Simulation summary

In the lab, MgSiO3 (Pbca) shows a volume of 10.41 Å³/atom (diffraction). With rigid-ion Morse (force field), we obtain for high-pressure clinoenstatite (MgSiO3) (C2/c) a mean atomic volume of 11.0 A^3/atom. Calculations on Sn2GeS2Se4 (P3m1) with optB88-vdW yield a formation energy of -0.27 eV atom⁻¹. In experiments on unstrained Ga2Se2Te (I41md), the volume is 28.26 Å³/atom (diffraction). Calculations on Ga2Se2Te (R-3m) (+0.5% biaxial strain in the (0001) plane) with r2SCAN+rVV10 yield a mean atomic volume of 23.7 A^3/atom. Calculations on lead dioxide (No. 87) with PBEsol yield a wavenumber of the lowest-lying optical phonon at the Brillouin zone centre (negative if imaginary) of 47.07 cm⁻¹. Calculations on Mo₃IrCuAl₃ (No. 156) with TM yield a mean atomic volume of 15.5 A^3/atom. Calculations on Si3GeSn2 (P3m1) (-1.5% biaxial strain in the (0001) plane) with HSE06 yield a relative change in the (0001) interplanar spacing of 0.630 %. Calculations on Ni₄SnSiO₈ (No. 216) (at 8 GPa) with r²SCAN yield a mean atomic volume of 9.8 A^3/atom. With PBEsol, we obtain for SnAs₃ (No. 25) a wavenumber of the lowest-lying optical phonon at the Brillouin zone centre (negative if imaginary) of -120.2 cm⁻¹.